TASK run on SrAgBi (space group P4/nmm), (001) surface, 15.0 Å film finished: conduction band minimum below the vacuum level = 1.4 eV
PBEsol run on Cu2CoSc3 (space group P4/mmm, tetragonal) finished: incompressibility = 106 GPa
HSE06 run on Ba5SrMg4 (space group P4/mmm), Y substituting for Ba (4-fold site), 1 in 20 finished: energy of substitution = 0.6 eV
PBEsol run on IrFe7 (space group I4/mmm, tetragonal), neutral Fe antisite on the Ir site (Fe_Ir), 32-atom cell, Fe-rich finished: formation energy = 0.0 eV
PBEsol run on ZnCdMgSe3 (space group P63mc, hexagonal) (remark: without LO-TO splitting) finished: highest phonon wavenumber at q = 0 (without LO–TO splitting) = 317 cm-1
HSE06 run on famatinite-type Cu3AsSe4 finished: N(E) within ~0.4 eV of EF = 0.043 states/eV per atom
r2SCAN run on ReCs2FBr5 (space group I4mm, tetragonal), (100) surface plane, 3.7 Å film (remark: not the ground state) finished: net magnetization = 0.3 μB/atom
r2SCAN run on AlZn2AgLa4 (space group R-3m, rhombohedral), Ga-on-Al substitution (Ga_Al), 1 in 4 finished: unit-cell edge length a = 5.348 Å, c = 26.25 Å, mean dopant–neighbour distance over the 8 closest atoms = 3.247 Å, per-atom volume change ΔV/V0 = -0.207 %
HSE06 run on ZnPd3Ca4 (space group Pmm2, orthorhombic) finished: theoretical energy gap = 0.0 eV
OFR2 run on RhFe3Sb8 (space group P2/m, monoclinic), neutral vacancy on the Fe sublattice (V_Fe) (site 2 of 2), 24-atom cell, from the pure elements (remark: doubtful: it includes the strain energy of another functional's geometry) finished: formation energy = 1.1 eV
r2SCAN run on RuMgCaH6 (space group F-43m, cubic), Sc-on-Mg substitution (Sc_Mg), 1 in 8 finished: unit-cell edge length a = 6.909 Å, mean dopant–neighbour distance over the 12 closest atoms = 2.363 Å, per-atom volume change ΔV/V0 = 0.165 %
optB88-vdW run on Al4Mo (space group P1, triclinic), Si-on-Al substitution (Si_Al) (site 2 of 7), 1 in 24 (remark: doubtful: it includes the strain energy of another functional's geometry) finished: energy of substitution = 0.3 eV
PBE0 run on Nb2Cu3O8 (space group P-1, triclinic) (remark: not the ground state) finished: theoretical HOMO-LUMO gap = 3.680 eV, largest on-site spin moment = 0.762 Bohr magnetons; vs measured: ordered moment 0.89 μB (for Cu, the larger of two copper sites' moments, at 1.6 K, by neutron diffraction, on a powder)
r2SCAN run on double perovskite RuLa2NaO6, Ca-on-Na substitution (Ca_Na), 1 in 4 (remark: not the ground state) finished: net spin magnetic moment per cell = 11 Bohr magnetons, largest on-site spin moment = 1.708 Bohr magnetons
r2SCAN run on AgCoF4 (space group Cmmm) (remark: not the ground state) finished: unit-cell edge length a = 7.282 Å, lattice parameter b = 7.298 Å, c = 3.101 Å
HSE06 run on MgZnTe2 (space group Fdd2) finished: unit-cell edge length a = 8.937 Å, lattice parameter b = 8.939 Å, c = 12.54 Å, density = 4.574 g/cc, ⟨dNN⟩ = 2.700 Å, mean Zn–neighbor distance (4 nearest neighbors) = 2.671 Å
HISS run on Rb2LiAlH6 (space group Fm-3m), (110) surface, 5.6 Å film finished: conduction band minimum below the vacuum level = 1.5 eV
SCAN+rVV10 run on Hf4IrZn3 (space group Pmmm), neutral Hf vacancy (next to 6 Hf, 4 Ir and 4 Zn), 32-atom cell finished: N(E) within ~0.4 eV of EF = 0.503 states/eV per atom
HSE06 run on B20 NiSi (space group P213, cubic), Sn-on-Si substitution (Sn_Si), 1 in 16 finished: energy of substitution = 1.5 eV
HSE06+D3 run on MnPbBr4 (space group P2/m, monoclinic) finished: mean spacing of neighbouring layers = 6.389 Å
PET-OMAD-S (machine-learned potential) run on Cu4AuAg3Pt6 (space group P1, triclinic) finished: formation energy per atom = 0.0 eV per atom
vdW-DF2 run on InIr4Sc5 (space group P4/mmm, tetragonal), (110) surface plane, 6.6 Å film (remark: doubtful: it includes the strain energy of another functional's geometry) finished: surface energy γ = 1.3 J m-2
AM05 run on Cd2Ge2PBi2As (space group C2, monoclinic) (remark: doubtful: it includes the strain energy of another functional's geometry) finished: formation energy per atom = 0.1 eV per atom
r2SCAN run on Sr2Ni3 (space group P-3m1) finished: atomic volume = 25 A^3/atom
PBEsol run on ilmenite-type ZnSiO3 (space group R-3, rhombohedral), Ir-on-Si substitution (Ir_Si), 1 in 8 finished: net spin magnetic moment per cell = 1 Bohr magnetons, largest on-site spin moment = 0.477 Bohr magnetons
SevenNet-l3i5 (machine-learned potential) run on PtSi (space group I4/mcm, tetragonal), (110) surface plane, 11.6 Å film finished: surface energy γ = 0.9 J m-2
WC run on Pd3Pt2Fe3 (space group P-4m2, tetragonal), Zn-on-Pt substitution (Zn_Pt) (next to 4 Fe and 8 Pd), 25% Zn finished: N(E) within ~0.4 eV of EF = 0.872 states/eV per atom, electron spin polarization in an energy window around EF = -51.15 %, net spin magnetic moment per cell = 20.12 Bohr magnetons, largest on-site spin moment = 2.981 Bohr magnetons
r2SCAN run on BiSO (space group I4/mmm), neutral Bi vacancy, 30-atom cell finished: avg. 1NN radial relaxation around the defect (+ outward, − inward) = 0.232 Å, maximum host-atom displacement = 0.246 Å
r2SCAN+rVV10 run on Cu3NiCo (space group R3m, rhombohedral), (11-20) surface plane, 5.0 Å film finished: E_vac − EF = 4.4 eV
LDA run on RuNbK2O6 (space group Fm-3m, cubic), S-on-O substitution (S_O), 1 in 24 finished: N(E) within ~0.4 eV of EF = 0.475 states/eV per atom
r2SCAN run on Nb3Ag2 (space group I4/mmm), (110) surface, 9.5 Å film finished: E_vac − EF = 4.5 eV
PET-MAD-S 1.6 (machine-learned potential) run on PtPd5As (space group P4/mmm) finished: atomic volume = 16 A^3/atom